Calculated properties

PBEsol gives Fe7Co (space group P-6m2, no. 187) a volume of 9.8 A^3/atom.
PBEsol predicts that CuPt-ordered In2SbAs (space group R3m) (-1.2% biaxial strain in the (0001) plane) has a cell length a of 4.407 Å, a c-axis length of 22.05 Å, a crystal density of 5.727 g/cm³, an average nearest-neighbor distance of 2.675 Å, a minimum distance from Sb to its nearest neighbors of 2.760 Å and a maximum distance from Sb to its first-shell neighbors of 2.820 Å.
PBE0 gives ordered GaTe0.5Se0.5 (space group P-3m1, no. 164) (uniaxial strain ∥ [1-100]: -0.75%) a calculated energy band gap of 1.78 eV. Experimentally, GaTe0.5Se0.5 (alloy, monoclinic, C2/m) has a band gap of 1.8 eV (nanostructure, photoluminescence).
PBE predicts that MoNbN2 (space group P4/mmm, no. 123) has a lowest optical phonon frequency at Γ (imaginary shown as negative) of -348.1 cm-1.
LDA predicts that SrIn2As2 (space group P63/mmc, no. 194) has a volume of 27.3 A^3/atom.
MACE-MPA-0 (machine-learned potential) gives MoVSe4 (space group Cmmm, no. 65) a formation energy from the elements of -0.40 eV atom⁻¹.
PBEsol predicts that Sc2MgO4 (space group R3m) has a total (electronic + ionic) dielectric constant of 20.4.
B3LYP gives InSc2N3 (space group P-3m1, no. 164) a calculated energy band gap of 2.58 eV.
optB88-vdW predicts that ReSTe (space group P63mc, no. 186) has a calculated energy band gap of 0.00 eV.
r2SCAN predicts that HgCd2S2Se (space group P3m1, no. 156) (+3% [0001]/[11-20] shear strain) has a calculated lowest direct band-gap energy E_dir of 0.430 eV.
PET-OMAD-S (machine-learned potential) predicts that AgCuN (space group Cmce, no. 64) (remark: doubtful: it relaxed to a cell whose proportions differ from the given one's by over 8%) has a Voigt–Reuss–Hill shear modulus of 23.63 GPa, an aggregate Young's modulus Y (VRH) of 66.22 GPa, a ΔE (vs. P63/mmc phase) of -134.1 meV per atom, a Poisson's ratio (Hill) of 0.401, a polycrystalline P-wave velocity of 4.153 km/s and a polycrystalline transverse sound velocity of 1.687 km/s.
r2SCAN gives ordered Zr0.4Ti0.6N (space group C2/m, no. 12) (uniaxial strain ∥ [001]: +2%) a cell length a of 10.32 Å, a cell length b of 3.087 Å, a c-axis length of 7.772 Å, a crystal density of 6.142 g/cm³, an average nearest-neighbor distance of 2.144 Å and a minimum distance from Ti to its nearest neighbors of 2.108 Å.